According to r2SCAN meta-GGA, AsBe3H3Sb2Sr3 (space group R3, No. 146) has a ρ of 4.638 g/cm^3, a ⟨dNN⟩ of 1.955 Å, a lattice parameter a of 7.203 Å, a unit-cell edge length c of 14.62 Å, an average bond length from As to its 3 closest atoms of 2.331 Å and an average bond length from Sb to its 3 closest atoms of 2.539 Å.

According to r2SCAN meta-GGA, Ba2O6TaTl (space group Fm-3m, No. 225) has a ρ of 8.378 g/cm^3, a ⟨dNN⟩ of 2.208 Å, a lattice parameter a of 8.431 Å and an average bond length from Ba to its 12 closest atoms of 2.983 Å. As measured, it has a = 8.42 Å (ordered perovskite).

According to r2SCAN meta-GGA, Ag2S3TeTiZn (space group Cm, No. 8) has a ρ of 4.853 g/cm^3, a ⟨dNN⟩ of 2.394 Å, a lattice parameter a of 8.109 Å, a b-axis lattice constant of 7.820 Å, a unit-cell edge length c of 7.201 Å and a β (conventional cell) of 124.1 degrees.

At the DFT (PBEsol) level, AgHTe (space group P21/m, No. 11) shows a ρ of 6.752 g/cm^3, a ⟨dNN⟩ of 1.832 Å, a lattice parameter a of 4.893 Å, a b-axis lattice constant of 4.785 Å, a unit-cell edge length c of 4.980 Å and a β (conventional cell) of 94.01 degrees.

At the r2SCAN meta-GGA level, Ti3ZrRu4 (space group Pmmm) shows a ρ of 8.752 g/cm^3, a ⟨dNN⟩ of 2.655 Å, a lattice parameter a of 3.117 Å, a b-axis lattice constant of 4.414 Å, a unit-cell edge length c of 8.815 Å and a ⟨dNN⟩ (Zr site, 8-fold coordination) of 2.735 Å.

According to r2SCAN meta-GGA, C5Sn3 (space group P-43m, No. 215) has a ρ of 6.655 g/cm^3, a ⟨dNN⟩ of 1.862 Å, a lattice parameter a of 4.700 Å, an average bond length from C to its 4 closest atoms of 1.978 Å and an average bond length from Sn to its 4 closest atoms of 2.185 Å.

According to r2SCAN meta-GGA, Lu2BiAsO8 (space group C2) has a ρ of 8.734 g/cm^3, a ⟨dNN⟩ of 1.922 Å, a lattice parameter a of 7.202 Å, a b-axis lattice constant of 11.04 Å, a unit-cell edge length c of 5.061 Å and a β (conventional cell) of 133.9 degrees.

According to r2SCAN meta-GGA, HgPbS4Zn2 (space group I-42m, No. 121) has a ρ of 5.663 g/cm^3, a ⟨dNN⟩ of 2.447 Å, a lattice parameter a of 5.693 Å, a unit-cell edge length c of 12.06 Å, an average bond length from Hg to its 4 closest atoms of 2.574 Å and an average bond length from Zn to its 4 closest atoms of 2.366 Å.

According to r2SCAN meta-GGA, CCa2I2N2 (space group C2/m, No. 12) has a ρ of 3.354 g/cm^3, a ⟨dNN⟩ of 2.132 Å, a lattice parameter a of 9.286 Å, a b-axis lattice constant of 4.130 Å, a unit-cell edge length c of 9.704 Å and a β (conventional cell) of 95.67 degrees.

According to r2SCAN meta-GGA, Al4As3GaN2 (space group R3m, No. 160) has a ρ of 4.053 g/cm^3, a ⟨dNN⟩ of 2.127 Å, a lattice parameter a of 3.666 Å, a unit-cell edge length c of 45.46 Å and a ⟨dNN⟩ (N site, 4-fold coordination) of 2.105 Å.

At the r2SCAN+rVV10 level, Bi2GeTe4 (space group R-3m, No. 166) shows a ρ of 7.306 g/cm^3, a ⟨dNN⟩ of 3.027 Å, a lattice parameter a of 4.333 Å, a unit-cell edge length c of 41.98 Å and a ⟨dNN⟩ (Ge site, 6-fold coordination) of 2.997 Å. As measured, it has a density of 7.512 g/cm³ (trigonal, calculated from X-ray cell) and a = 4.322 Å (trigonal).

According to HSE06 hybrid DFT, PbFBr (space group P4/nmm) has a ρ of 7.304 g/cm^3, a ⟨dNN⟩ of 2.768 Å, a lattice parameter a of 4.152 Å, a unit-cell edge length c of 8.074 Å and a ⟨dNN⟩ (Br site, 13-fold coordination) of 3.540 Å. As measured, it has a = 4.18, c = 7.59 Å.